First-principles data

Crystal  Space group  Case  experiment  Method  Remark  Result
SnRuCa  P4/nmm, no. 129  -  -  HSE  -  D(E) averaged from about 0.2 eV below to about 0.2 eV above E$_{F}$ 0.216 states/eV per atom; polycrystalline shear modulus in the Voigt-Reuss-Hill approximation 35.86 GPa; Hill-averaged Young's modulus 89.95 GPa; elastic stiffness coefficient c$_{11}$ 150.7 GPa; elastic stiffness coefficient c$_{12}$ 39.43 GPa; elastic stiffness coefficient c$_{13}$ 27.08 GPa
Cd$_{4}$Mg$_{2}$S$_{5}$Se  Pmm2, no. 25  -  -  MACE-MPA-0 (machine-learned potential)  without LO-TO splitting  highest-frequency Γ mode without LO–TO splitting 309 1/cm
ZrKCs$_{2}$OH$_{5}$  I4mm, no. 107  -0.5% uniaxial strain along [100]  -  HSE  -  calculated E$_{g}$ 3.08 eV
Ni3Si  Pm-3m  +2.25% shear strain between [110] and [001]  -  HSE  without LO-TO splitting  highest-frequency Γ mode without LO–TO splitting 340 1/cm
MnP-type PtGe  Pnma  -  a = 5.75, b = 3.72, c = 6.11 Å (powder, X-ray diffraction, on the paper's own axes)  r²SCAN  -  unit-cell edge length a 5.769 Å; lattice parameter b 3.710 Å; unit cell dimension c 6.137 Å; calculated density 13.54 g cm⁻³; mean nearest-neighbour (NN) spacing 2.481 Å; average nearest-neighbor distance around Pt (CN = 10) 2.751 Å
Nb$_{5}$TaHf$_{2}$S$_{12}$  P1, no. 1  -  -  PET-MAD-S 1.6 (machine-learned potential)  -  V/N 21.1 Å³ per atom
Ga$_{2}$Hg$_{2}$Se$_{3}$Te  R3m, no. 160  -  -  rVV10  -  V/N 30.5 Å³ per atom
CuAu I  -  -1.6% uniaxial strain along [001]  -  HSE  -  frequency of the lowest Γ-point optical mode (negative values denote imaginary frequencies) 134.7 1/cm
Zn$_{2}$CdMg$_{2}$Te$_{5}$  R3m, no. 160  -  -  HSE  -  calculated minimum direct band gap 2.090 eV
GaAuCaBa  R3m, no. 160  on the lattice of BaCaIrGa  -  GGA-PBEsol  -  D(E) averaged from about 0.2 eV below to about 0.2 eV above E$_{F}$ 0.805 states/eV per atom; ħω_p (directional average) 3.101 eV; bare in-plane plasma frequency ω$_{p}$,ab 3.220 eV; Drude plasma energy ħω_p along the c axis 2.850 eV; direction-averaged resistivity scaling figure of merit (ρ$_{0λ}$) 23.21 10⁻¹⁶ Ω m²; ρλ perpendicular to the c-axis 22.64 10⁻¹⁶ Ω m²
AlCoSi  P2$_{1}$/m, no. 11  -  -  GGA-PBEsol  -  unit-cell edge length a 4.543 Å; lattice parameter b 3.851 Å; unit cell dimension c 4.830 Å; calculated density 4.729 g cm⁻³; mean nearest-neighbour (NN) spacing 2.305 Å; conventional unit-cell parameter β 108.6 deg
Nb$_{2}$TaTi  Fm$\bar{3}$m, no. 225  -  -  GGA-PBEsol  without LO-TO splitting  highest-frequency Γ mode without LO–TO splitting 210 1/cm
Ca$_{2}$CO$_{4}$  Pnma, no. 62  -  -  r²SCAN  without LO-TO splitting  highest-frequency Γ mode without LO–TO splitting 1045 1/cm
ZnCuAgGeS$_{4}$  I$\bar{4}$, no. 82  -  -  GGA-PBEsol  -  bulk modulus K 78 GPa
Cu$_{3}$SrBaO$_{5}$  Amm2, no. 38  -  -  SevenNet-0 (machine-learned potential)  -  frequency of the lowest Γ-point optical mode (negative values denote imaginary frequencies) 28.48 1/cm
AlCo$_{3}$Mn$_{2}$  Cmmm, no. 65  -  -  HSEsol  doubtful; without LO-TO splitting  highest-frequency Γ mode without LO–TO splitting 366 1/cm
Pt$_{2}$TiYCa  I$\bar{4}$m2, no. 119  on the lattice of CaScTiPt2  -  r²SCAN  -  calculated E$_{g}$ 0.00 eV
NiAs-type scandium monotelluride  -  -  -  GGA-PBEsol  without LO-TO splitting  highest-frequency Γ mode without LO–TO splitting 229 1/cm
Ti3W5  Cmmm  -  -  HSE  without LO-TO splitting  highest-frequency Γ mode without LO–TO splitting 293 1/cm
Ga$_{2}$SSe$_{2}$  I4$_{1}$md, no. 109  -  -  r²SCAN0  -  calculated minimum direct band gap 3.768 eV
GaIr$_{2}$Sc$_{3}$  P4/mmm, no. 123  -  -  PET-OMAD-S (machine-learned potential)  -  polycrystalline shear modulus in the Voigt-Reuss-Hill approximation 32.48 GPa; Hill-averaged Young's modulus 89.69 GPa; elastic stiffness coefficient c$_{11}$ 140.5 GPa; elastic stiffness coefficient c$_{12}$ 135.9 GPa; elastic stiffness coefficient c$_{13}$ 108.9 GPa; elastic stiffness coefficient c$_{33}$ 144.1 GPa
AlScN$_{2}$  P$\bar{4}$m2, no. 115  -2% biaxial strain in the (001) plane  -  SCAN  -  V/N 12.2 Å³ per atom
AlGa$_{3}$Sr  I4mm, no. 107  -  -  GGA-PBEsol  -  room-temperature resistivity 19.1 μΩ cm
GaAl$_{3}$Ta$_{4}$Zr$_{4}$  Amm2, no. 38  -  -  HSE12+SOC  -  D(E) averaged from about 0.4 eV below to about 0.4 eV above E$_{F}$ 0.594 states/eV per atom